1. tetragonal Hf$_{4}$AgIn$_{3}$ (#139): optB88-vdW (remark: doubtful: it includes the strain energy of another functional's geometry) formation energy -0.09 eV per atom
2. monoclinic C$_{6}$H$_{6}$ClN (chloroaniline) (#11): r²SCAN+D3(BJ) ρ$_{calc}$ 1.424 g/cc, average nearest-neighbor distance 1.188 Å, lattice parameter a 6.069 Å, length of lattice vector b 6.371 Å, unit cell dimension c 7.724 Å, interaxial angle β in the conventional cell 95.22 deg
3. Cd2HfTiO6 (R3): DSH calculated bandgap energy 5.40 eV
4. mixed-valence perovskite AuBr3Cs: revTPSS calculated smallest valence-to-conduction band gap at the same k-point 0.616 eV; vs expt.: optical gap = 1.6 eV (distorted perovskite, optical reflectivity)
5. monoclinic HfNb$_{2}$TiO$_{8}$ (#10): WC magnetic moment 0.08 μB per atom
6. tetragonal Mn$_{5}$In$_{2}$Al (#139): DFT-PBEsol formation energy 0.15 eV per atom
7. orthorhombic MoRu$_{3}$NiSi$_{7}$ (#25): DFT-PBEsol atomic volume 14.7 Å³ per atom
8. orthorhombic CaTlSn$_{4}$ (#71): PET-OMat-S (machine-learned potential) (remark: doubtful: it relaxed to a cell whose proportions differ from the given one's by over 8%) atomic volume 28.9 Å³ per atom
9. Sr2ScNbO6 (P4/mbm): DFT-r2SCAN (remark: doubtful) m$_{e}$* 0.50 m₀
10. rhombohedral CdCr$_{2}$SnO$_{6}$ (#146): SevenNet-0 (machine-learned potential) G$_{H}$ 59.28 GPa, VRH Young's modulus 157.7 GPa, c$_{11}$ 262.3 GPa, c$_{12}$ 144.5 GPa, c$_{13}$ 105.6 GPa, c$_{33}$ 190.1 GPa
11. hexagonal FeN$_{3}$O$_{3}$Br (#186), 1 GPa: DFT (LDA) (remark: doubtful) hole effective mass m$_{h}$* harmonically averaged over directions 2.525 m₀
12. rhombohedral Ni$_{3}$Ge$_{4}$ (#166): SCAN electronic density of states near the Fermi level (within about 0.2 eV) 0.337 states/eV per atom
13. rhombohedral Cs$_{3}$In$_{3}$P$_{2}$ (#166): SevenNet-0 (machine-learned potential) (remark: doubtful: it relaxed to a cell whose proportions differ from the given one's by over 8%) atomic volume 36.1 Å³ per atom
14. cubic Fe$_{3}$Ge (#221): WC magnetic moment 1.54 μB per atom; vs expt.: saturation moment per atom = 1.65 μB (cubic L1_2 (ε1), 0 K)
15. rhombohedral InGaZnO$_{4}$ (IGZO) (#160), (10$\bar{1}$0) biaxial strain, ε = +1.5%: DD-RSH-CAM calculated smallest valence-to-conduction band gap at the same k-point 4.136 eV; vs expt.: unstrained InGaZnO4 (R-3m): band gap = 3.27 eV (powder, optical gap)
16. cubic V (vanadium) (#225): DFT-r2SCAN electronic density of states near the Fermi level (within about 0.2 eV) 1.515 states/eV per atom, mean Fermi speed 3.634 10⁵ m/s, energy relative to bcc 236.3 meV/atom